First-principles data

Within TPSS, V5Nb3 [P4/mmm] is found to have a D(E) averaged from about 0.2 eV below to about 0.2 eV above E_F of 1.609 states/eV per atom.

GaRhHf [Pnma] was studied in SevenNet-l3i5 (machine-learned potential), where its bulk modulus equals 127 GPa.

Al8Ag2Ni2W3Ru [Fmmm] (fixed RuW3Ni2Cu2Al8 cell) was studied in DFT (r2SCAN), where its D(E) averaged from about 0.4 eV below to about 0.4 eV above E_F equals 0.409 states/eV per atom, its arithmetic mean of the Voigt and Reuss shear moduli equals 83.86 GPa, its aggregate Young's modulus Y (VRH) equals 221.6 GPa, its Poisson's ratio (Voigt–Reuss–Hill average) equals 0.321, its longitudinal sound velocity v_l (polycrystalline) equals 5.897 km/s and its shear sound speed (polycrystalline) equals 3.026 km/s.

Within r2SCAN+SOC, AuPd4Ba2Sb3 [P-4m2] is found to have a D(E) averaged from about 0.2 eV below to about 0.2 eV above E_F of 0.486 states/eV per atom.

Within DFT (LDA), C16H15 [P-1] (at 1 GPa) is found to have a computed electronic band gap of 1.20 eV.

Within hybrid DFT (HSE06), Ag [Im-3m] (at 5 GPa) is found to have a V/N of 17.0 Å^3/atom. In experiments on Ag (Fm-3m) at ambient pressure, the volume is 17.05 Å³/atom (293 K, diffraction).

Within DFT (PBEsol), AlFeLa2O6 [C2/m] (remark: doubtful) is found to have a CBM effective mass of 1.97 m_0.

Within GW (G0W0@PBEsol), C5H10N2O5 [C2/c] (P = 1.5 GPa) is found to have a computed electronic band gap of 7.78 eV.

CaLaZn [I4mm] was studied in MACE-MPA-0 (machine-learned potential), where its elastic constant C44 equals 19.81 GPa, its Poisson's ratio (Voigt–Reuss–Hill average) equals 0.240, its longitudinal sound velocity v_l (polycrystalline) equals 3.544 km/s, its shear sound speed (polycrystalline) equals 2.072 km/s and its Debye temperature derived from elastic moduli equals 217.7 K.

LiAgC2 [P-6m2] was studied in hybrid DFT (HSE06), where its CBM effective mass equals 0.35 m_0.

rutile HfO2 was studied in DFT (PBEsol), where its V/N equals 12.3 Å^3/atom. Measurements on HfO2 (P21/c) find a volume of 11.53 Å³/atom (diffraction).

Ga3AsTe3 [R3m] (at 3 GPa) was studied in hybrid DFT (HSE06), where its computed electronic band gap equals 0.00 eV.

Within r2SCAN+D3(BJ), C4H10Se [P1] ((010)-plane biaxial strain: +1.5%) (remark: doubtful) is found to have a V/N of 9.4 Å^3/atom.

Within DFT (r2SCAN), CuAg2SiS2Se2 [C2] is found to have a V/N of 21.6 Å^3/atom.

Within MACE-MPA-0 (machine-learned potential), Sn2Fe3 [R-3m] ((0001)-plane biaxial strain: +1.5%) is found to have a strain-induced change in total energy of 3.927 meV per atom and an average in-plane stress (σ_xx + σ_yy)/2 (tensile > 0) of 2.456 GPa.

AuNb [P4/mmm] (biaxially strained by +2% in the (001) plane, cell otherwise fixed) was studied in hybrid DFT (HSE06), where its computed electronic band gap equals 0.00 eV.

ordered CaZnGe0.5Sn0.5 [P-6m2] was studied in LDA+U, where its computed electronic band gap equals 0.00 eV.

BaSbO3 [C2/m] was studied in hybrid DFT (HSE06), where its computed minimum direct energy gap equals 2.718 eV. In the lab, BaSbO3 (breathing-distorted cubic perovskite, Fm-3m) shows a smallest direct gap of 2.54 eV (powder, 300 K, diffuse reflectance spectroscopy).

Within DFT (PBEsol), Ir3AlB [R-3m] is found to have a V/N of 13.4 Å^3/atom.

Within hybrid DFT (HSE06), ordered In0.5Al0.5O [Cm] is found to have a density ρ of 3.871 g cm⁻³, an average nearest-neighbor distance ⟨d_NN⟩ of 1.888 angstrom, a lattice parameter a of 5.051 angstrom, a lattice constant b of 13.53 angstrom, a length of lattice vector c of 5.032 angstrom and a conventional unit-cell parameter β of 119.8 deg.

Within AM05, zinc-blende AlP [F-43m] is found to have a m_h* (harmonic average over directions) of 0.347 m_0.

CoRbSe2 [C2/c] was studied in SevenNet-0 (machine-learned potential), where its bulk modulus equals 12 GPa.

Within hybrid DFT (HSE06), Ga2CdRh2La3 [Amm2] (fixed La3Rh2InGa2 cell) is found to have a D(E) averaged from about 0.2 eV below to about 0.2 eV above E_F of 0.598 states/eV per atom.

TiMnCl6 [R-3] (strained +1.12% in shear between [11-20] and [0001]) was studied in DFT (PBEsol), where its computed electronic band gap equals 0.76 eV.

Within WC, IrMoSi [P-62m] is found to have a D(E) averaged from about 0.2 eV below to about 0.2 eV above E_F of 0.900 states/eV per atom.

SnAgU [P63/mmc] was studied in DFT (LDA), where its magnetization M equals 0.82 μ_B/atom.

Hg3SnPb2As3Sb3 [Cm] was studied in PET-MAD-S 1.6 (machine-learned potential), where its V/N equals 32.5 Å^3/atom.

Within r2SCAN+rVV10, Be3CdSe2Te2 [R3m] (remark: doubtful: it includes the strain energy of another functional's geometry) is found to have a formation energy per atom of -0.60 eV atom⁻¹.

C4H4N8 [P21/c] (P = 4 GPa) was studied in PBEsol+D3(BJ), where its computed electronic band gap equals 2.01 eV.

ordered Al0.75Ga0.25 [Pm-3m] was studied in DFT (r2SCAN), where its mean Fermi velocity ⟨v_F⟩ equals 13.34 10⁵ m/s, its arithmetic mean of the Voigt and Reuss shear moduli equals 25.99 GPa, its aggregate Young's modulus Y (VRH) equals 70.59 GPa, its elastic constant C11 equals 115.4 GPa, its elastic constant C12 equals 66.46 GPa and its elastic constant C44 equals 27.07 GPa.

Within PET-MAD-S 1.6 (machine-learned potential), ordered Mg0.5Zn0.5Se0.5Te0.5 [Pmm2] is found to have a V/N of 27.6 Å^3/atom.

ε-FeSi [P213] was studied in DFT (r2SCAN), where its V/N equals 10.7 Å^3/atom.